formula & space group & case & functional & remark & result & lab value \\
\hline
cubic Y2ZnCu & Fm-3m, cubic & - & DFT-PBE & - & DOS within ~0.4 eV of EF 0.864 states/eV per atom; isotropically averaged Drude plasma energy 3.927 eV; direction-averaged ρλ 13.46 10⁻¹⁶ Ω m²; excess enthalpy over a mechanical mixture of Pm-3m YZn and Pm-3m YCu 13.34 meV per atom & - \\
cubic PdSe2 & Pa-3, cubic & - & optB88-vdW & - & DOS within ~0.4 eV of EF 0.579 states/eV per atom & - \\
monoclinic HfZrO4 & P21/c, monoclinic & V_O (q = 0) defect (next to 1 Hf and 2 Zr), 36-atom supercell, referenced to the pure elements & DFT-PBEsol & - & E_form 6.97 eV & - \\
hexagonal ZrBeSi & P63/mmc, hexagonal & Al_Si defect, substituted fraction x = 1/8 & PET-OMat-S (machine-learned potential) & - & substitution energy E_sub 1.22 eV & - \\
monoclinic Ta5Nb2C7 & C2/m, monoclinic & - & PET-MAD-S 1.6 (machine-learned potential) & - & Voigt–Reuss–Hill shear modulus 138.0 GPa; aggregate Young's modulus Y (VRH) 349.4 GPa; Poisson's ratio from the Hill-averaged bulk and shear moduli 0.266 & - \\
ZrPt2Se3Te3 & - & Sb_Se defect (next to 2 Pt and 1 Zr) in a sheet, Sb doping level: 16.7% & DFT (LDA) & - & DOS within ~0.4 eV of EF 0.240 states/eV per atom & - \\
tetragonal MoGeSi & I4mm, tetragonal & C_i (q = 0) defect, 27-site supercell & DFT-PBE & - & largest host-atom relaxation distance 0.200 Å & - \\
Hf2ZrS4Te2 & - & V_Hf (q = 0) defect in a sheet, 36-site supercell & DFT (r2SCAN) & - & E_vac − E_VBM 6.05 eV & - \\
trigonal SiH & P-3m1, trigonal & atomically thin sheet, 2 layers thick & r2SCAN+D3(BJ) & - & E_vac − E_VBM 5.29 eV & - \\
rhombohedral Sn3SSe5 & R3, rhombohedral & atomically thin sheet, 1-layer & HSE06@PBE & doubtful & E_vac − E_VBM 6.56 eV & - \\
ordoñezite (ZnSb2O6) & - & (001) surface plane, d_slab = 18.7 Å & PBE+D3(BJ) & - & computed band gap 0.62 eV & bulk ZnSb2O6 (P42/mnm): band gap = 3.31 eV (single crystal, 295 K, UV-vis absorption edge) \\
rhombohedral BiSbS3 & R3m, rhombohedral & - & PET-OMat-S+D3(BJ) (machine-learned potential) & - & formation energy per atom -0.40 eV atom⁻¹ & - \\
Pb2SO & - & atomically thin sheet & WC & doubtful: it includes the strain energy of another functional's geometry & mixing energy relative to isostructural PbO and PbS sheets 276.0 meV per atom & - \\
Mg2Si & Fm-3m & - & PET-OMAD-S (machine-learned potential) & - & cell volume per atom 21.1 Å^3/atom & volume = 21.22 Å³/atom (diffraction) \\
rhombohedral SnBiSbTe4 & R3m, rhombohedral & - & rev-vdW-DF2 & - & lattice parameter along the a axis 4.406 Å; unit-cell edge length c 41.66 Å & - \\
rhombohedral ScInN2(11-20) surface & R-3m, rhombohedral & d_slab = 4.9 Å & DFT (LDA) & doubtful: it includes the strain energy of another functional's geometry & surface formation energy 2.61 J m⁻² & - \\
monoclinic PtFe & C2/m, monoclinic & V_Fe (q = 0) defect, 32-site supercell & DFT-PBE & - & DOS within ~0.4 eV of EF 0.961 states/eV per atom; spin polarization near EF -56.81 %; cell spin magnetic moment 48.32 μB; maximum site-projected spin moment 2.981 μB & - \\
MgAl2 & Cmmm & (010) surface, 18.9 Å film & DFT (r2SCAN) & doubtful: it includes the strain energy of another functional's geometry & surface formation energy 0.86 J m⁻² & - \\
cubic Be2MnCo & Fm-3m, cubic & V_Mn (q = 0) defect, 32-site supercell & DFT-PBEsol & - & average outward displacement of the defect's nearest neighbors -0.186 Å; largest host-atom relaxation distance 0.186 Å & - \\
rhombohedral GeBi2Te4 & R-3m, rhombohedral & atomically thin sheet, 1-layer & r2SCAN+rVV10 & - & electron affinity (EA) 4.17 eV & - \\
rhombohedral InAlO3 & R3c, rhombohedral & - & DFT-PBE & - & cell volume per atom 10.5 Å^3/atom & - \\
LiCu2P2 & I4/mmm & neutral Cu-on-P antisite, 25-atom cell & DFT-PBE & - & DOS within ~0.4 eV of EF 0.266 states/eV per atom & - \\
hcp Mn(0001) surface & P63/mmc, hexagonal & d_slab = 16.1 Å & DFT-PBE & doubtful & E_vac − EF 4.94 eV & Mn (I-43m): work function = 3.76 eV (photoelectric) \\
orthorhombic CaPbZr2O6 & Pmm2, orthorhombic & - & DFT-PBEsol & - & mean NN distance 2.106 Å; lattice parameter along the a axis 4.060 Å; lattice constant b 8.157 Å; mean interatomic distance between zirconium and its 5 nearest neighbouring atoms 2.050 Å & - \\